Calculated properties

We ran PBE+D3(BJ) on CdZnAsI (No. 156) and found that its average volume per atom is 29.2 Å^3/atom.
In experiments on WSi2 (I4/mmm), the volume is 13.48 Å³/atom (diffraction). When hexagonal WSi₂ is calculated with SCAN, the average volume per atom is 13.2 Å^3/atom.
We ran PBE on Lu₂Co₃Al₅ (No. 72) and found that its ΔE_f is -0.49 eV per atom.
When Li₆CoAs₂ (No. 189) is calculated with LDA, the degree of spin polarisation around E_F is -43.46 % and the maximum site-projected spin moment is 1.049 μB.
We ran PBE+rVV10L on Ti₄Hf₄CN₇ (No. 38) (pressure: 5 GPa) and found that its calculated energy gap is 0.00 eV.
When CoNiAl₂ (No. 123) (pressure: 4.5 GPa) is calculated with PBEsol, the average volume per atom is 11.2 Å^3/atom.
We ran PBEsol on Au₃In₄Sn₂ (No. 164) (P-3m1 ordered phase, 33% dissimilar pairs) and found that its density of electronic states g(E) within roughly 0.2 eV on either side of the Fermi level is 0.345 states/eV per atom.
When ordered Ga₀.₅Al₀.₅N (No. 8) (Cm ordered phase, 44% dissimilar pairs) is calculated with PBE, the ΔE_f is -0.93 eV per atom.
We ran rev-vdW-DF2 on TaMoS₄ (No. 187) (ε_biax = +1.5% in the (0001) plane, all other strains zero) and found that its density of electronic states g(E) within roughly 0.2 eV on either side of the Fermi level is 0.404 states/eV per atom.
When BN (No. 187) (+3% (0001) biaxial strain) is calculated with rVV10, the total energy per atom referenced to zero strain is 48.87 meV per atom and the avg. in-plane stress (+ = tension) is 27.02 GPa.
We ran SCAN on TaWCSi (C2/m) (+2.4% biaxial strain in the (001) plane) and found that its density of electronic states g(E) within roughly 0.2 eV on either side of the Fermi level is 0.362 states/eV per atom, its total energy per atom referenced to zero strain is 22.53 meV per atom and its avg. in-plane stress (+ = tension) is 11.47 GPa.
We ran r2SCAN on HfTiO4 (Pmmm) (-2% biaxial strain in the (001) plane) and found that its average volume per atom is 11.1 Å^3/atom.
When ordered Si₀.₅Ge₀.₅ (No. 156) (sheared by +0.75% between the [1-100] and [0001] axes) is calculated with rSCAN (remark: doubtful), the m_e* is 0.24 m₀.
We ran PBE on TiS (No. 187) (under uniaxial strain of +2% in the [0001] direction, other dimensions fixed) and found that its average v_F is 2.157 10⁵ m/s, its total energy per atom referenced to zero strain is 4.832 meV per atom and its uniaxial tensile stress (negative in compression) is 6.097 GPa.
When ordered Cd₀.₅Zn₀.₅Se₀.₅S₀.₅ (No. 24) is calculated with PBEsol, the average volume per atom is 24.0 Å^3/atom.
We ran PET-OMAD-S (machine-learned potential) on Ga₅AlAs₆ (No. 8) (remark: without LO-TO splitting) and found that its highest optical phonon frequency at Γ is 358 cm^-1.
When ordered W₀.₅Mo₀.₅O₃ (No. 99) (-0.8% axial strain in the [100] direction) is calculated with PBE, the minimum optical phonon frequency ω_min at the Γ point (imaginary modes negative) is -357.5 cm^-1.
As measured, CeO2 (Fm-3m) has a static permittivity of 26 (cubic). We ran PBEsol on ceria (CeO2) (Fm-3m) and found that its ε(0) is 29.1.
When KO3Br (R3m) (+1.5% shear strain between [0001] and [11-20]) is calculated with GW (G0W0@PBE) (remark: doubtful: the step to a band edge, which was taken from another method's bands, may not hold here), the calculated direct gap E_g,dir is 6.105 eV.
When CoNiGe₂ (No. 4) is calculated with PBE, the calculated energy gap is 0.00 eV.
We ran PBE on LaSb2As3 (P-6m2) (-0.75% biaxial strain in the (10-10) plane) and found that its density of electronic states g(E) within roughly 0.2 eV on either side of the Fermi level is 0.338 states/eV per atom, its total energy per atom referenced to zero strain is 0.882 meV per atom and its avg. in-plane stress (+ = tension) is -0.657 GPa.
When La₂MnAlO₆ (No. 123) is calculated with PBE, the net magnetization is 0.35 Bohr magnetons per atom.
We ran PBE on Mg₄As₂O₉ (No. 147) (P-3 ordered phase, 67% dissimilar pairs) and found that its D_calc is 4.261 g/cm³, its avg. NN distance r_NN is 1.897 Å, its a is 5.079 Å and its lattice constant c is 13.64 Å.
We ran PBEsol on BiTeF (No. 186) and found that its calculated energy gap is 0.93 eV.
We ran rigid-ion Morse (force field) on ordered Mg₀.₅Zn₀.₅SiO₃ (No. 8) (+0.5% (100) biaxial strain) and found that its total energy per atom referenced to zero strain is 0.443 meV per atom and its avg. in-plane stress (+ = tension) is 1.413 GPa.
When tetragonal perovskite PbTiO₃ is calculated with AM05 (remark: doubtful: it relaxed to a cell whose proportions differ from the given one's by over 8%), the m_e* is 0.93 m₀.
When ordered K₃Ta₀.₅Nb₀.₅O₈ (No. 5) (ε_biax = -3% in the (001) plane, all other strains zero) is calculated with HSE06@PBE, the calculated direct gap E_g,dir is 5.388 eV.
We ran SevenNet-l3i5 (machine-learned potential) on Li3SbTe3S (R3m) and found that its B_0 is 11 GPa.
When Sc₂Ge₂Te₅ (No. 164) (-2% (0001) biaxial strain) is calculated with rVV10 (remark: without LO-TO splitting), the highest optical phonon frequency at Γ is 238 cm^-1.
We ran WC on Ti2MnSn (Fm-3m) (remark: doubtful: it includes the strain energy of another functional's geometry) and found that its ΔE_f is -0.10 eV per atom.
We ran SevenNet-0 (machine-learned potential) on Sr₃HfZr₂O₉ (No. 65) and found that its ΔE_f is -3.28 eV per atom.
We ran PBEsol on Cr₄MnFeB₄ (No. 83) (-0.75% axial strain in the [001] direction) and found that its net magnetization is 0.30 Bohr magnetons per atom.